Calculated properties

Calculations on W_Mo in double perovskite Ba2CoMoO6 (on 1 of 4 sublattice sites) with HSE yield a total magnetic moment per cell of 12 μB and a maximum atom-resolved spin moment of 2.743 μB.

Calculations on CaIrO3-type GeMgO3 with rigid-ion Morse (force field) yield a volume of 9.4 Å³ per atom. In experiments on GeMgO3 (C2/c), the volume is 10.88 Å³/atom (293 K, diffraction).

With r²SCAN, we obtain for the Cd3Se2Te (100) surface in #44 (film thickness 13.2 Å) a surface formation energy of 0.31 J/m2.

Calculations on a (100) film of CaRbSb (thickness ≈ 11 Å) with HSE yield an electron affinity of 1.98 eV.